Simulation summary

LiTlS [No. 156] by hybrid DFT (HSE06) => calculated band gap 1.88 eV
Na₂PdF₆ [No. 164] by vdW-DF2 => calculated band gap 1.56 eV
Tl₃SbSe₃ [No. 160] by DFT (r2SCAN) => calculated band gap 1.45 eV
AlB₃N₄ [No. 115] by hybrid DFT (HSE06) => calculated band gap 4.75 eV
Mo2RuAl [Immm] by DFT (r2SCAN) => calculated band gap 0.00 eV
La₂ZnPtO₆ [No. 148] by RS-DDH => calculated band gap 3.55 eV
B7N5As2 [I-4m2] by hybrid DFT (HSE06) => calculated band gap 1.01 eV
NaYSeTe [No. 24], under biaxial strain of +1.6% in the (001) plane by hybrid DFT (HSE06) => calculated band gap 2.93 eV
Y₂TeSeF₂ [No. 12] by DFT-LDA => calculated band gap 0.74 eV
Ba₂Mg [No. 139], lattice parameters set to Ba₂Al values by hybrid DFT (HSE06) => calculated band gap 0.00 eV
FrK₄Br₅ [No. 71], +3.6% axial strain in the [010] direction by HSEsol => calculated band gap 5.12 eV
TiNiGe [Pnma], -0.75% biaxial strain in the (001) plane by HISS => calculated band gap 0.00 eV
Cu₄SnSiS₆ [No. 8] by hybrid DFT (HSE06) => calculated band gap 1.54 eV [experiment: Cu2Sn0.5Si0.5S3 (alloy, Cc): band gap 1.4 eV]
InBiTa₂O₈ [No. 2], under biaxial strain of +0.8% in the (001) plane by r²SCAN+SOC => calculated band gap 3.48 eV
CoNi₂Ga₃ [No. 123], at p = 2 GPa by DFT-LDA => calculated band gap 0.00 eV
L12 TiRh₃, +3% axial strain in the [001] direction by rMS-RPBEl => calculated band gap 0.00 eV [experiment: unstrained TiRh3 (Pm-3m): band gap 0 eV (a metal, no gap)]
Cd₂ZnTe₃ [No. 156] by DFT (r2SCAN) => calculated band gap 1.17 eV
AlVGe [No. 129] by hybrid DFT (HSE06) => calculated band gap 0.00 eV
zinc blende Si₀.₅Ge₀.₅ [No. 216], under biaxial strain of +0.5% in the (111) plane by GFN1-xTB (tight binding) => calculated band gap 0.32 eV [experiment: Si0.5Ge0.5 (alloy, amorphous): optical gap 1.43 eV (film, hydrogenated a-Si,Ge:H, about 50 at.% Ge, magnetron sputtered, Tauc plot)]
Ti4IrCu [P4/mmm] by hybrid DFT (HSE06) => calculated band gap 0.00 eV
Mg2Si [Fm-3m], -1% biaxial strain in the (111) plane by r²SCAN0 => calculated band gap 1.29 eV [experiment: unstrained Mg2Si (antifluorite, Fm-3m): band gap 0.77 eV (0 K, indirect)]
Pb₄Cd₂S₃Se₃ [No. 12], +0.75% axial strain in the [010] direction by hybrid DFT (HSE06) => calculated band gap 0.97 eV
Rb2TeO3 [P321] by optB86b-vdW => calculated band gap 3.42 eV
Cs2AgTlCl4F2 [I4/mmm] by DFT (r2SCAN) => calculated band gap 0.53 eV